When rutile TiO2 (P42/mnm) (+4.5% uniaxial strain along [110], other dimensions held) is calculated with PBEsol (remark: without LO-TO splitting), the top zone-centre optical mode is 756 1/cm. Experiment gives unstrained TiO2 (rutile, P42/mnm) a highest zone-centre phonon of 826 cm⁻¹ (Raman).
We ran PBEsol on HfOSe (F-43m) (remark: without LO-TO splitting) and found that its top zone-centre optical mode is 254 1/cm.
When AgNbO3 (Pm-3m) is calculated with LAK (remark: without LO-TO splitting), the top zone-centre optical mode is 474 1/cm.
We ran LDA on ordered Si0.5Ge0.5 (R-3m) ((11-20)-plane biaxial strain: -0.5%) (remark: without LO-TO splitting) and found that its top zone-centre optical mode is 485 1/cm. In experiments on Si0.5Ge0.5 (diamond-type random alloy, Fd-3m), the highest zone-centre phonon is 490 cm⁻¹ (film, 300 K, Raman scattering).
When KCdSb (P4/nmm) is calculated with r²SCAN (remark: without LO-TO splitting), the top zone-centre optical mode is 145 1/cm.
When WGe2 (I4/mmm) (on the lattice of WSi2) is calculated with PBE (remark: without LO-TO splitting), the top zone-centre optical mode is 314 1/cm.
We ran PBE on AuScZn2 (Fm-3m) (remark: without LO-TO splitting) and found that its top zone-centre optical mode is 235 1/cm.
When MgCu3O4 (Pm) is calculated with PET-OMat-S (machine-learned potential) (remark: without LO-TO splitting), the top zone-centre optical mode is 551 1/cm.
We ran RPBE on K2CuBiBr6 (Fm-3m) (pressurized to 1 GPa) (remark: without LO-TO splitting) and found that its top zone-centre optical mode is 181 1/cm.
We ran PET-OMAD-S (machine-learned potential) on ordered In0.5Ga0.5P0.25Sb0.75 (P3m1) (remark: without LO-TO splitting) and found that its top zone-centre optical mode is 323 1/cm.
We ran PET-MAD-S 1.6 (machine-learned potential) on a sheet of GaSe (+1.6% biaxial strain in its plane) (remark: without LO-TO splitting) and found that its top zone-centre optical mode is 293 1/cm.
We ran PET-OMAD-S (machine-learned potential) on In4Al2As5Sb (Cm) (remark: without LO-TO splitting) and found that its top zone-centre optical mode is 343 1/cm.
We ran PBE+D3(BJ) on cubic Li3Bi (Fm-3m) (remark: without LO-TO splitting) and found that its top zone-centre optical mode is 372 1/cm.
We ran PBEsol on GaSbAs2 (R3m) (remark: without LO-TO splitting) and found that its top zone-centre optical mode is 224 1/cm.
When AuFeP (P-62m) is calculated with PET-OMat-S (machine-learned potential) (remark: without LO-TO splitting), the top zone-centre optical mode is 323 1/cm.
When Ag2ZnSiH8 (P3m1) is calculated with PET-MAD-S 1.6 (machine-learned potential) (remark: without LO-TO splitting), the top zone-centre optical mode is 2224 1/cm.